DFT results

According to HSE06+D3, LiTcO2F4 [P-42_1m, #113] has a computed direct band gap of 4.45 eV, a ρ_calc of 3.65 g cm⁻³ and an energy relative to the most stable decomposition products of 43 meV per atom.

At the r²SCAN+rVV10 level, La2Ni2Cd [Cmmm] shows a computed energy band gap of 0.0 eV.

At the DFT-PBE level, KPt2Si2 [I4/mmm, #139] shows a ρ_calc of 8.21 g cm⁻³, an E_coh of 4.70 eV per atom and a D(E_F) of 0.44 per eV per atom.

According to VASP (PBE), 3C-SiC:NV⁻ with one back Sn at an applied strain of (+0.8, +0.8, 0)% has a D of 1437 MHz, a Fermi contact hyperfine coupling a of ¹³C at C1 of 55.1 MHz and an anisotropic hyperfine constant b of ¹³C at C1 of 21.6 MHz.

According to the Hubbard-I limit (on PBEsol, with multiplets scaled to measurement), xenotime-type neodymium orthophosphate has a valence state of the f-block ion (Hubbard-I limit) of 3 and an energy cost of promoting an electron from the occupied bands into the f states within Hubbard-I of 5.6 eV.

At the r²SCAN+rVV10 level, the (0001) surface of Cd2SbCl7 [R-3m] shows a surface energy γ of 0.0 J m⁻².

According to our DFT code (PBE), +2% strained Au/Rh/Ir(111) has a center of the d band of -3.58 eV, a lowest ΔE for place exchange with the second layer of 1.24 eV, an energy of adsorbed OH above the scaling-relation value of 0.18 eV and an oxygen reduction overpotential of 0.885 V.

According to DFT-HSE06, Li3GaO3 [P-31m, #162] has a computed energy band gap of 5.3 eV.

At the DFT-r2SCAN level, MgMoO3 [C2/m, #12] shows a B_0 of 149 GPa.

According to r²SCAN+rVV10, NaBa2IO6 [Fm-3m] has a ρ_calc of 6.04 g cm⁻³, an energy relative to the most stable decomposition products of -87 meV per atom and an E_coh of 4.50 eV per atom.

At the VASP (PBEsol, Makov-Payne) level, fourfold vacancy beside Sn and Sc in Y2O3 at Δμ(O) = −4 eV shows a thermodynamic trap depth for the first electron of 2.60 eV and an optical detrapping energy of the first captured electron of 3.88 eV.

At the DFT-r2SCAN level, the (001) surface of SmNiGe [P4/nmm] (no spin) shows a vacuum work function of 2.3 eV.

According to our DFT code (r²SCAN), Be-doped cubic BN (10^17 cm⁻³) grown at 1100 °C with an anion share of 0.5 (remark: an upper limit) has a log₁₀(compensating charge density/cm⁻³) of 12.

At the DFT-PBE level, CsLi3Pt6 [P-62m, #189] shows a computed energy band gap of 0.0 eV.

According to DFT-r2SCAN, Y2ScO3Cl3 [C2/m, #12] has a magnetic moment per atom of 0.0 μ_B/atom.

At the DFT-r2SCAN level, the (110) face of DyCoSi3 [I4mm, #107] (ISPIN = 1) shows a surface energy γ of 1.6 J m⁻².

At the DFT-r2SCAN level, Ba2ZnO2Te [P4/mmm, #123] shows a magnetic moment per atom of 0.0 μ_B/atom.

At the DFT-r2SCAN level, La3Mg2Sb3O14 [Cm, #8] shows an average volume per atom of 13 Å³ per atom.

At the DFT-r2SCAN level, Ba5Ta2Sb2O15 [P-3m1] shows a ρ_calc of 7.37 g cm⁻³, an energy relative to the most stable decomposition products of 4 meV per atom and an E_coh of 5.89 eV per atom.

At the DFT code (PBE-D3) level, the ATO framework of SiO2 with CH2 at 4 bridging sites shows an optical refractive index of 1.532, a static dielectric constant of 3.91 and a mass density (ρ) of 1.99 g cm⁻³.

At the DFT-r2SCAN level, CoCuGa [P4mm, #99] shows a ρ_calc of 9.05 g cm⁻³, an energy relative to the most stable decomposition products of 53 meV per atom, an E_coh of 3.90 eV per atom and a D(E_F) of 0.29 per eV per atom.

At the DFT-r2SCAN level, MgMoO4·H2O [Fddd, #70] shows an energy gain on self-trapping of an excess electron of 1.69 eV, an electron polaron level depth (E_CBM − ε_pol) of 4.60 eV and a depth of the small electron polaron state localised on molybdenum of 4.60 eV.

As measured, GeS2 (orthorhombic, Fdd2) has a density of 3.01 g/cm³ (298 K). As measured, GeS2 (phase not stated) has a cohesive energy of 3.63 eV per atom (heats of formation). According to r²SCAN+rVV10, tetragonal germanium(IV) sulfide [I-42d, #122] has a ρ_calc of 3.25 g cm⁻³, an energy relative to the most stable decomposition products of -118 meV per atom and an E_coh of 3.80 eV per atom.

According to DFT-r2SCAN, Tb2AlC2H [R-3m, #166] has an energy relative to the most stable decomposition products of 24 meV per atom and a D(E_F) of 0.03 per eV per atom.